WC gives RbVOBr₂Cl₂ in #5 (remark: doubtful: it includes the strain energy of another functional's geometry) a formation energy referenced to the C2 phases of RbVOBr₄ and RbVOCl₄ of 1.878 meV atom⁻¹.
DFT-LDA predicts that ordered MoS₀.₅SeTe₀.₅ in #156 has an enthalpy of formation of -0.49 eV atom⁻¹.
r2SCAN meta-GGA gives SnPbAuCl₇ in #1 (remark: doubtful) a directional harmonic mean hole mass ⟨1/m_h*⟩⁻¹ of 2.396 m₀.
HSE06 hybrid DFT gives Li2ZnSnS2Se2 in C2 a calculated E_gap of 2.49 eV.
DFT (PBEsol) gives ordered Ga₀.₇₅Al₀.₂₅P₀.₅As₀.₅ in #42 (shear strain of +3.6% between the [010] and [001] directions) an E(ε) − E(0) of 5.088 meV atom⁻¹ and a τ of 2.114 GPa.
HSE06 hybrid DFT gives BaIn2O4 in I41/amd a Debye temperature derived from elastic moduli of 281.4 K.
SevenNet-l3i5 (machine-learned potential) gives NiF₃ in #221 a wavenumber of the lowest-lying optical phonon at the Brillouin zone centre (negative if imaginary) of 148.6 cm^-1.
r2SCAN meta-GGA predicts that ordered Ta₀.₇₅Nb₀.₂₅CoGe in #215 (+1% strain along [110], no Poisson relaxation) has a wavenumber of the lowest-lying optical phonon at the Brillouin zone centre (negative if imaginary) of 118.7 cm^-1.
vdW-DF2 predicts that BaRaCaSeO₆ in #216 (remark: without LO-TO splitting) has an ω_max(Γ) of 597 cm^-1.
HISS predicts that SrCoGa in #129 has an electronic DOS in a window of about ±0.2 eV centered on the Fermi energy of 0.192 states/eV per atom.
HSE06 hybrid DFT predicts that Zr₂Ir₂BiSb in #115 has an enthalpy of formation of -1.05 eV atom⁻¹.
OFR2 predicts that scheelite-type ZrGeO₄ has an atomic volume of 10.4 A^3/atom. Experiment gives it a volume of 10.41 Å³/atom (diffraction).